Calculated properties

Task: estimate the PBEsol result for LiAg (#221) (in the unit cell of MgAg) (remark: without LO-TO splitting).
Answer: highest phonon wavenumber at q = 0 (without LO–TO splitting) 263 cm⁻¹

Q: What does PET-OMAD-S (machine-learned potential) give for SnSi₃C₄ (#215)?
A: The K0 is 191 GPa.

Task: estimate the PBEsol result for LiBSnO4 (I-4).
Answer: G_VRH 40.55 GPa, Hill-averaged Young's modulus 104.4 GPa, stiffness matrix element C11 147.8 GPa, stiffness matrix element C12 48.07 GPa and stiffness matrix element C13 61.75 GPa

Q: What does MACE-MPA-0 (machine-learned potential) give for TaRhCo₂ (#123)?
A: The cell volume per atom is 13 Å³/atom.

Q: What does vdW-DF give for vacancy-ordered double perovskite rubidium hexabromopalladate (#225)?
A: The cell volume per atom is 33 Å³/atom.
As measured, Rb2PdBr6 (Fm-3m) has a volume of 27.94 Å³/atom (diffraction).

Q: What does PET-OMAD-S+D3(BJ) (machine-learned potential) give for MgZnSe₂ (#186)?
A: The cell volume per atom is 23 Å³/atom.

Q: What does PBEsol give for LaFe₂P₂ (#139)?
A: The K0 is 135 GPa.

Task: estimate the PBE result for Ca3MgS4 (Pm-3m).
Answer: cell volume per atom 22 Å³/atom

Task: estimate the PBEsol result for defect chalcopyrite zinc aluminum selenide.
Answer: G_VRH 25.67 GPa, Hill-averaged Young's modulus 64.15 GPa, stiffness matrix element C11 62.68 GPa, stiffness matrix element C12 30.16 GPa and stiffness matrix element C13 33.45 GPa

Task: estimate the PBEsol result for magnesite (MgCO3) (R-3c) (-1% biaxial strain in the (0001) plane).
Answer: cell volume per atom 9 Å³/atom
In experiments on unstrained MgCO3 (R-3c), the volume is 9.29 Å³/atom (diffraction).

Task: estimate the r2SCAN result for AlB2-type hafnium diboride (pressurized to 2.5 GPa).
Answer: near-Fermi-level density of states (DOS, window half-width ≈ 0.2 eV) 0.096 states/eV per atom

Q: What does PBE give for L12 HfIr₃ (ε_biax = +2.4% in the (001) plane)?
A: The near-Fermi-level density of states (DOS, window half-width ≈ 0.2 eV) is 0.685 states/eV per atom and the average band velocity magnitude at EF is 5.088 10⁵ m/s.